DFT results

Experimentally, unstrained Ba2LaRuO6 (P-1) has a volume of 15.59 Å³/atom (diffraction). Calculations on Ba2LaRuO6 (#148) (-0.75% (0001) biaxial strain) with HISS (remark: not the ground state) yield a mean atomic volume of 15.3 Å³/atom.
With PBEsol, we obtain for AlB2N3 (#44) (pressurized to 8 GPa) a calculated lowest direct band-gap energy E_dir of 3.097 eV.
Measurements on FeSi2 (P4/mmm) find a volume of 12.47 Å³/atom (diffraction). With HSE06, we obtain for iron disilicide (#123) a mean atomic volume of 12.0 Å³/atom.
Calculations on Hf2ZnNi3Al2 (P-4m2) with LDA (VWN) yield a density of states N(E) averaged over approximately EF ± 0.2 eV of 0.478 states/eV per atom.